DFT results

Formula; Symmetry; Functional; Remark; Calculated bandgap energy [eV]; measured
RbLiMgO2; C2/m, #12; HSE06 hybrid DFT; -; 5.0; -
MgP2; Pna2_1, #33; HSE06 hybrid DFT; -; 2.0; -
KPbIO6; P312, #149; an optimally tuned hybrid with spin-orbit coupling; -; 4.0; -
β-ZrNBr; -; HSE06 hybrid DFT; -; 2.4; -
α-GaO(OH); Pnma; HSE06 hybrid DFT; -; 5.6; GaO(OH) (α, Pnma): optical gap = 5.27 eV (direct allowed transition, sol-gel dip-coated film on quartz, UV-VIS absorption)
Ba24Hf5ReO36; P-3, #147; HSE06 hybrid DFT; -; 2.5; -
Tl2SrO2; R-3m, #166; r2SCAN+rVV10; -; 2.0; -
MgHg2Te2S; Cmc2_1, #36; HSE06 hybrid DFT; -; 1.2; -
PaSbO5; C2/c, #15; HSE06 hybrid DFT; -; 4.5; -
Ag2MgGeSe4; I-4, #82; DD-r2SCANH with spin-orbit coupling; -; 1.8; -
GdNiIn5; P4/mmm, #123; r2SCAN meta-GGA; -; 0.0; -
Ba24Sr7MgO32; R3m, #160; r2SCAN0; -; 4.6; -
Bi4ZrSi5O18; Pm; HSE06 hybrid DFT; -; 5.2; -
CaHgO2; R-3m; HSE06 hybrid DFT; -; 1.8; -
TbSnO3Cl; C2/m; HSE06 hybrid DFT; 4f levels left out; 4.9; -
TiRh2Sn2; Pmmn, #59; r2SCAN meta-GGA; -; 0.0; -
ordered CdTe0.8Se0.2; P3m1, #156; evGW0; -; 1.4; CdTe0.8Se0.2 (alloy, F-43m): band gap = 1.43 eV (photoluminescence)
MgV2O6; P-1, #2; HSE06 hybrid DFT; -; 3.9; -
Li2MnSiO4; Pmn21; HSE06 hybrid DFT; -; 4.9; -
Nd2Hf2O7; Fd-3m, #227; DD-RSH-CAM; 4f levels left out; 6.7; band gap = 5.0 eV (single crystal, ultraviolet absorption)
Ba8Sr8Ca8Mo8O47S; Imm2, #44; HSE06 hybrid DFT; -; 2.9; -
Cu2ZnGeTeS3; Cm, #8; r2SCAN meta-GGA; -; 0.4; -
moganite (SiO2); -; HSE06 hybrid DFT; -; 7.9; SiO2 (phase not stated): band gap = 9.0 eV (indirect)
β-Ge3N4; -; r2SCAN meta-GGA; -; 2.5; -
ordered Mg0.5Hg0.5SiSb0.0625As1.9375; P1, #1; r2SCANh; -; 1.6; -
Sb2Te2S; R-3m, #166; HSE06 hybrid DFT; -; 0.5; -
Ba3SrTa2O9; P6_3/mmc, #194; HSE06 hybrid DFT; -; 5.5; -
ZrSi15S32; I-4; B3LYP; -; 3.7; -
MgPa3O8; Pm-3m; HSE06 hybrid DFT; -; 0.0; -
MgZr8; Cmcm, #63; DFT (PBEsol); -; 0.0; -
HfSnO4; Cmmm, #65; HSE06 hybrid DFT; -; 4.1; -
AgCuZnSiTe4; I-4; HSE06 hybrid DFT; -; 1.6; -